{"formula": "FeSi-type osmium monosilicide", "case": "(001) face, film 7.1 angstroms in thickness", "xc": "revPBE", "electron work function [eV]": 4.69}
{"formula": "SnGe2Se2Te", "sg": "P3m1", "case": "(11-20) surface, 8.3 Å film", "xc": "HSE06@PBE", "electron affinity χ [eV]": 3.93}
{"formula": "L10 PdPt", "sg": "P4/mmm", "case": "neutral Pd vacancy, 32-atom cell, Pt-rich", "xc": "r²SCAN", "formation enthalpy [eV]": 0.87}
{"formula": "PdAu2", "sg": "Cmcm", "case": "(001) surface, 10.3 Å film", "xc": "GGA-PBE", "remark": "doubtful", "N(E) within ~0.2 eV of E_F [states/eV per atom]": 0.380}
{"formula": "MoSeTe", "sg": "Cm", "xc": "PBE+D3(BJ)", "cell parameter a [Å]": 27.20, "b-axis lattice constant [Å]": 3.380, "c [Å]": 5.842, "calculated density [g/cc]": 7.659, "average nearest-neighbor distance ⟨d_NN⟩ [Å]": 2.590, "angle between the a and c axes of the conventional cell [degrees]": 102.4}
{"formula": "zincblende cadmium sulphide", "case": "(110) face, film 8.4 angstroms in thickness", "xc": "rSCAN", "IP [eV]": 6.34, "measured": "CdS (phase not stated): ionisation energy 6.7 eV (single crystal, (110) face, 1x1 surface)"}
{"formula": "CoNiCu", "sg": "I4mm", "case": "(110) face, film 8.7 angstroms in thickness", "xc": "r²SCAN", "magnetization M [Bohr magnetons per atom]": 0.86}
{"formula": "ordered W0.2Mo0.8", "sg": "C2/m", "case": "(100) face, film 19.4 angstroms in thickness", "xc": "BLYP", "remark": "doubtful: it includes the strain energy of another functional's geometry", "γ_surf [J/m2]": 2.31}
{"formula": "W4MoN5", "sg": "Amm2", "case": "S substituting for N (site 3 of 5), 10% S", "xc": "r²SCAN", "N(E) within ~0.4 eV of E_F [states/eV per atom]": 0.459}
{"formula": "SrAl2Si2", "sg": "P-3m1", "case": "(10-11) face, film 13.0 angstroms in thickness", "xc": "PW91", "theoretical bandgap energy [eV]": 0.00}
{"formula": "tetragonal BaO2", "sg": "I4/mmm", "case": "(001) surface, 3.4 Å film", "xc": "r2SCAN+rVV10", "electron affinity χ [eV]": 1.36}
{"formula": "BaSrZrPbO6", "sg": "F-43m", "xc": "GGA-PBEsol", "remark": "doubtful", "hole effective mass m_h* harmonically averaged over directions [m0]": 1.226}
{"formula": "Sr4MgZnN4", "sg": "Cmmm", "case": "(100) face, film 8.1 angstroms in thickness", "xc": "r²SCAN", "γ_surf [J/m2]": 0.55}
{"formula": "zirconium carbosulfide MAX phase", "sg": "P63/mmc", "case": "carbon-site boron (B_C), sublattice concentration 1/8", "xc": "DFT-LDA", "remark": "doubtful: the average over energy may be far from the value at the Fermi level itself, and can even change the other way", "N(E) within ~0.4 eV of E_F [states/eV per atom]": 0.201}
{"formula": "fluorite-type PtGa2", "sg": "Fm-3m", "xc": "GGA-PBEsol", "atomic volume [A^3/atom]": 17.3, "measured": "volume 17.21 Å³/atom (diffraction)"}
{"formula": "Hf2ZrCN", "sg": "R3m", "case": "(11-20) surface, 9.7 Å film", "xc": "GGA-PBEsol", "γ_surf [J/m2]": 2.78}
{"formula": "titanium dioxide", "sg": "P6222", "case": "(11-20) face, film 9.5 angstroms in thickness", "xc": "GGA-PBEsol", "theoretical bandgap energy [eV]": 3.02, "measured": "TiO2 (TiO2(B)): band gap 3.0 eV (n-type)"}
{"formula": "TiSnTe4", "sg": "P3m1", "case": "titanium-site antimony (Sb_Ti), sublattice concentration 1/4", "xc": "PBE+D3(BJ)", "N(E) within ~0.4 eV of E_F [states/eV per atom]": 0.524}
{"formula": "AuAlSb4O12", "sg": "P2/m", "xc": "GGA-PBE", "N(E) within ~0.4 eV of E_F [states/eV per atom]": 0.100}
{"formula": "strontium hexaboride", "sg": "Pm-3m", "case": "(110) face, film 11.8 angstroms in thickness", "xc": "SCAN", "remark": "doubtful: it includes the strain energy of another functional's geometry", "γ_surf [J/m2]": 3.09}
{"formula": "LiAg3I4", "sg": "P-43m", "xc": "GGA-PBEsol", "cell parameter a [Å]": 6.441, "calculated density [g/cc]": 5.208, "average nearest-neighbor distance ⟨d_NN⟩ [Å]": 2.773, "mean interatomic distance between lithium and its 4 nearest neighbouring atoms [Å]": 2.756}
{"formula": "TaWMo", "sg": "Fmm2", "case": "(010) face, film 9.1 angstroms in thickness", "xc": "GGA-PBEsol", "electron work function [eV]": 4.76}
{"formula": "W3MoS4O4", "sg": "Cm", "xc": "PBE+D3(BJ)", "mean interatomic distance between sulfur and its 3 nearest neighbouring atoms [Å]": 2.405, "mean interatomic distance between oxygen and its 3 nearest neighbouring atoms [Å]": 2.057}
{"formula": "FePtPdNi", "sg": "Pmmm", "case": "platinum-site aluminum (Al_Pt), with 12.5% aluminum", "xc": "GGA-PBEsol", "cell parameter a [Å]": 3.641, "b-axis lattice constant [Å]": 3.775, "c [Å]": 3.779, "mean dopant-site bond length (CN = 12) [Å]": 2.623, "ΔV_atom/V_atom [%]": -0.468}